DFT results

Within HSE06+D3, orthorhombic EuBiW2O9 (Pnma, #62) is found to have a spin moment at the Eu site of 5.88 μB.
double perovskite Sr2YbNbO6 was studied in r2SCAN+rVV10, corrected for spin-orbit coupling, where its E_f equals -3.38 eV/atom.
orthorhombic CrSb2 (Pnnm, #58) was studied in optB88-vdW (remark: in its own antiferromagnetic order), where its net magnetic moment μ equals 0.00 μB per atom. Measurements on CrSb2 (I4/mcm) find a saturation moment per atom of 0.4 μB (saturation moment).
Within HSE06, rhombohedral Zn2SiO4 (R-3, #148) is found to have an E_f of -2.17 eV/atom. When it is measured, the formation enthalpy is -1636.7 kJ/mol (298 K).
Within revTPSS, MnB4 (P21/c) is found to have an elastic modulus C33 of 564 GPa, an elastic modulus C44 of 252 GPa and an elastic modulus C66 of 249 GPa.
NaCl-type LaSb was studied in r2SCAN+D3, where its lattice constant a equals 6.527 Å. Experimentally, it has a = 6.49 Å (diffraction).
Within HSE06+D3, AuBe5-type ZrNi5 is found to have a spin moment at the Zr site of 0.25 μB and a spin moment at the Ni site of 1.00 μB.
α-WSi2 was studied in vdW-DF-cx, where its lattice constant a equals 3.213 Å and its c equals 7.837 Å. Measurements on it find a = 3.211, c = 7.829 Å (C11, tetragonal).
cubic TiBr4 was studied in revPBE (remark: it relaxed far from the starting structure), where its mean atomic volume equals 77.7 Å³ per atom. As measured, it has a volume of 35.67 Å³/atom (diffraction).
Within rev-vdW-DF2, monoclinic Ca4LaO(BO3)3 (Cm, #8) is found to have a calculated lowest direct bandgap of 4.35 eV.
NaCl-type SrS (using the r2SCAN-rVV10 relaxed structure) was studied in r2SCANh, where its calculated VBM–CBM gap equals 3.49 eV. In experiments on it, the band gap is 4.1 eV.
Within B3LYP, rhombohedral Bi2Te3 (R-3m, #166) (remark: it relaxed far from the starting structure) is found to have a low-frequency dielectric constant of 144.0. In experiments on it, the static permittivity is 290 (in the basal plane).
ZnAl2O4 spinel was studied in PBE+D3, where its low-frequency dielectric constant equals 9.1. In the lab, it shows a static permittivity of 8.5 (spinel, ceramic, at microwave frequency).
theta-Fe3C was studied in revPBE+D3, where its elastic modulus C33 equals 313 GPa, its elastic modulus C44 equals 28.1 GPa and its elastic modulus C66 equals 150 GPa.
rock-salt YN (Fm-3m, #225) was studied in MS2, where its mean atomic volume equals 14.6 Å³ per atom. Experiment gives it a volume of 14.65 Å³/atom (diffraction).
Within RPBE, tetragonal Fe2As (P4/nmm, #129) is found to have a lattice constant a of 3.787 Å and a c of 5.752 Å. Measurements on it find a = 3.634, c = 5.985 Å (Cu2Sb type).